First-principles data

## ZnRh₉Mg₂ (P4/mmm, No. 123), Cu_{Rh} (site 1 of 4), 1/36 substitution
DFT-HSE06 results
DOS within ~0.4 eV of E_F: 0.650 states/eV per atom

## GaAgSe₂O₈ (C2/m, No. 12)
DFT-PBEsol results
B_0: 45 GPa

## Ag₂GeTe₃(010) surface (Cmc2₁, No. 36), 7.6 Å thin film
DFT-PBEsol results
ionization potential: 5.02 eV

## Ru₂Cr(100) surface (Pnma, No. 62), 7.7 Å thin film
DFT (LDA) results
remark: doubtful: it includes the strain energy of another functional's geometry
surface energy σ: 3.63 J/m²

## Pt₃Rb₂Se₄ (Fmmm, No. 69), Ba_{Rb}, 1/8 substitution
r2SCAN+SOC results
substitution energy: -0.33 eV

## VCoS₃ (P2₁/m, No. 11)
DFT-r2SCAN results
ΔH_f: -0.83 eV atom⁻¹

## Li₂TeCl₆ (P3̄1m, No. 162)
rVV10 results
calculated max. energy gap near E_F: 2.543 eV
calculated E_gap (HOMO-LUMO): 2.543 eV

## AlGa₂Zr (I4̄m2, No. 119)
r2SCAN+SOC results
ΔH_f: -0.53 eV atom⁻¹

## Al₂Cu₃Ag₂(001) surface (C2/m, No. 12), 20.8 Å thin film
DFT-PBEsol results
surface energy σ: 1.26 J/m²

## Rb3AuBr2 (Immm)
DFT-PBEsol results
arithmetic mean of the Voigt and Reuss shear moduli: 6.27 GPa
E_Hill: 16.17 GPa
Poisson's ratio (Voigt–Reuss–Hill average): 0.290
polycrystalline longitudinal elastic wave velocity v_l: 2.245 km s⁻¹
v_t (polycrystal): 1.220 km s⁻¹
Debye temperature (elastic): 118.2 K

## SrLaCuSe3 (P-1)
DFT-r2SCAN results
lattice parameter along the a axis: 4.180 Å
b lattice parameter: 8.881 Å
lattice constant c: 9.102 Å

## PbBaCl₄(101) surface (P4/mmm, No. 123), 8.2 Å thin film
optB88-vdW results
CBM depth below vacuum: 3.50 eV

## AgPt₇ (Fm3̄m, No. 225), Pt_{Ag}×, 32-site supercell
TM results
DOS within ~0.4 eV of E_F: 1.314 states/eV per atom

## α-tungsten diphosphide, Ir_{W}, 1/12 substitution
DFT-HSE06 results
DOS within ~0.4 eV of E_F: 0.178 states/eV per atom

## Cd5ZnS2Se4 (P31m)
MACE-MPA-0 (machine-learned potential) results
ΔH_f: -0.66 eV atom⁻¹

## Lu₂S₂Te(010) surface (Immm, No. 71), 7.8 Å thin film
SG4 results
calculated band gap E_g: 1.88 eV

## In₂PdIrMg₄(112̄0) surface (P6̄m2, No. 187), 4.6 Å thin film
DFT-r2SCAN results
DOS within ~0.2 eV of E_F: 0.457 states/eV per atom

## Zn₂HgTe₃ (Pm, No. 6), Teᵢ×, 24-site supercell
DFT-HSE06 results
calculated max. energy gap near E_F: 1.128 eV
calculated E_gap (HOMO-LUMO): 1.128 eV

## CuAgYLa (P4mm, No. 99)
r2SCAN+SOC results
remark: doubtful: it includes the strain energy of another functional's geometry
ΔH_f: -0.24 eV atom⁻¹

## Al₃Pd₂Co (P4/mmm, No. 123)
DFT-HSE06 results
magnetic moment: 0.22 Bohr magnetons per atom

## Sn₅Ga₃Ba₂ (C222, No. 21), Sb_{Sn} (site 1 of 4), 1/15 substitution
DFT-r2SCAN results
substitution energy: -0.26 eV

## Cd2Zn3S4Se (Imm2), (100) surface, 5.9 Å film
r2SCAN+rVV10 results
ionization potential: 5.98 eV

## Al₃FeTi₂(101̄0) surface (P6₃/mmc, No. 194), 13.1 Å thin film
DFT-PBEsol results
surface energy σ: 1.80 J/m²

## TiS3 (Cmcm), sheet, 3 layers
HLE17 results
CBM depth below vacuum: 6.29 eV

## AlIn₂As₃ (Pm, No. 6), Sn_{Al} (site 1 of 2), 1/4 substitution
DFT-r2SCAN results
lattice parameter along the a axis: 7.342 Å
b lattice parameter: 4.283 Å
lattice constant c: 10.39 Å
mean dopant–neighbour distance over the 4 closest atoms: 2.687 Å
relative change in volume per atom: 2.988 %

## AlHg₂AgSe₄ (I4̄2m, No. 121)
DFT-PBEsol results
ΔH_f: -0.39 eV atom⁻¹

## Mo₂S₃Se (R3m, No. 160), S_{Se}× (site 1 of 2), 36-site supercell
HSEsol results
calculated max. energy gap near E_F: 0.705 eV
calculated E_gap (HOMO-LUMO): 0.705 eV
experiment: Mo2S3Se (alloy, P63/mmc): optical gap = 1.79 eV (1 layer, photoluminescence)

## TaTi₂CrN₄ (P2/m, No. 10)
SevenNet-0 (machine-learned potential) results
cell volume per atom: 9.8 Å³ per atom

## RuPdP (F-43m)
DFT-PBEsol results
cell volume per atom: 14.1 Å³ per atom

## RhNb, (101)-oriented film, ca. 11 Å thick, outermost niobium exchanged for zirconium
HSEsol results
calculated band gap E_g: 0.00 eV

## ZnHgBe₂Te₄(112̄0) surface (P3m1, No. 156), 6.3 Å thin film
HISS results
remark: doubtful: it includes the strain energy of another functional's geometry
surface energy σ: 0.21 J/m²

## Mg₂BaS₃(010) surface (Immm, No. 71), 5.2 Å thin film
GAM results
CBM depth below vacuum: 2.25 eV